First-principles data

In2MoO3 in P3 by r²SCAN => ΔEf -1.51 eV/atom
ZrRhAlO₅ in No. 9 by r²SCAN => V/N 10.3 Å³/atom
SnSrNa₂ in No. 59, (012) surface by r²SCAN => surface formation energy 0.42 J/m^2
Sc₃LuO₆ in No. 54 by r²SCAN => density 5.44 g/cm3, energy relative to competing phases 11 meV/atom, cohesive energy 7.19 eV/atom
V₃TaSr₄O₁₂ in No. 229, double counting: following, bands: r2scan, kelvin: 600 by r2SCAN+DMFT at 600 K, paramagnetic => calculated paramagnetic-phase band gap from dynamical mean-field theory 0.0 eV, largest screened local moment along one axis from paramagnetic DMFT 0.87 μB, max. local √⟨m_z²⟩ (DMFT) 1.68 μB
FeLi₂F₄ in No. 55 by r2SCAN+U => ΔEf -2.88 eV/atom
CoTaB in No. 189 by r²SCAN => V/N 10.9 Å³/atom
Mg₅P₂Te₂ in No. 55 by r2SCAN+rVV10 => ΔEf -0.81 eV/atom
Mn₄CaRb₂P₄ in No. 139 by r2SCAN+rVV10 => ΔEf -0.76 eV/atom
Mg3ZnO4 in Cm by r²SCAN => compression modulus 130 GPa
ZrCr₂NiO₆ in No. 2 by r2SCAN+U => maximum local magnetic moment 2.41 μB, magnetization 0.00 T, min(E_non-FM) − EFM -54 meV per magnetic atom
B₃PS₂ in No. 160 by the RPA on formation and cohesion (on r2SCAN's orbitals) => RPA energy of formation ΔEf -0.48 eV/atom, cohesive energy E_coh from ACFDT-RPA 4.74 eV/atom
RuFe₃Lu₂ in No. 194 by PBEsol => V/N 14.9 Å³/atom
Ti5Si3 in P63/mcm by r²SCAN => G 102.6 GPa, Young's modulus (Y) 250 GPa; vs expt.: shear modulus 96 GPa (single crystal, Hill average of elastic constants measured by resonance), Young's modulus 234 GPa (single crystal, Hill average of elastic constants measured by resonance)
Cr₄TiB₁₀ in No. 187 by r²SCAN => G 250.1 GPa, Young's modulus (Y) 568 GPa
CoBTe₃ in No. 4 by r2SCAN+rVV10 => V/N 22.9 Å³/atom
Pd₃CoSr₄ in No. 38, double counting: fixed, bands: r2scan, kelvin: 600 by r2SCAN+DMFT at 600 K with a fixed double counting => magnetic-ion contribution to the states at the poorer edge of the DMFT gap (0 if there is no gap or a wide band sets it) 0.00 %
Fe2Ga2Ge3 in P4/nmm by r²SCAN => calculated bandgap 0.00 eV
Pb5TiO8 in Cccm by r2SCAN+rVV10 => ΔEf -1.68 eV/atom
Zn₃Ba₂Se₅ in No. 8 by the learned potential PET-MAD, at its own relaxed structure and not DFT's => V0 (MLIP-relaxed structure) 27.06 Å³/atom, MLIP formation energy (MLIP-relaxed structures) -1.398 eV/atom, ML-potential decomposition energy (negative if stable, all structures relaxed with the same potential) 99 meV/atom
TaCs₉As₈I₆ in No. 75, (102) surface by r2SCAN+rVV10 => surface formation energy 0.17 J/m^2
ThScMnO₅ in No. 12 by r2SCAN+U => total magnetic moment per atom 0.00 Bohr magnetons per atom
K3Ta2TcO8F in Cmmm by r²SCAN => total magnetic moment per atom 0.00 Bohr magnetons per atom
NiBa₂As₂ in No. 68 by r²SCAN => maximum local magnetic moment 0.18 μB, magnetization 0.00 T, magnitude of the spin polarization at the Fermi level 0.00 %, min(E_non-FM) − EFM -6 meV per magnetic atom